1. SrTaH7 (P2_1/m): r2SCAN meta-GGA enthalpy of formation -0.23 eV atom⁻¹
2. Li2InNiF8 (Cmmm), under an applied pressure of 6 GPa: PET-OMat-S (machine-learned potential) mean atomic volume 10.7 Å³ per atom
3. ScAlO3 (P63/mmc): r2SCAN meta-GGA (remark: without LO-TO splitting) ω_max(Γ) 788 cm⁻¹
4. Nb3MoC4 (I4/mmm): r2SCAN meta-GGA density of electronic states g(E) within roughly 0.2 eV on either side of the Fermi level 0.418 states/eV per atom, shear modulus (VRH average) 203.3 GPa, Hill Young's modulus EH 503.2 GPa, second-order elastic constant C11 665.9 GPa, second-order elastic constant C12 155.7 GPa, second-order elastic constant C13 139.4 GPa
5. Ti3MoSe6 (R-3): DFT (PBEsol) magnetic moment per atom 0.06 Bohr magnetons per atom
6. CsGaBr6 (P1): DFT (PBEsol) elastic-constant Debye temperature TD 74.67 K
7. Cs4MgCdSn2 (C2/m): HSE06 hybrid DFT calculated Eg 0.69 eV
8. USbTe (I4/mmm): HSE06 hybrid DFT density of electronic states g(E) within roughly 0.2 eV on either side of the Fermi level 0.343 states/eV per atom, spin polarization ratio near the Fermi energy 58.08 %, maximum local spin moment 2.609 Bohr magnetons; vs experiment: USbTe (tetragonal P4/nmm): ordered moment = 1.93 μB (single crystal, for U, magnetization)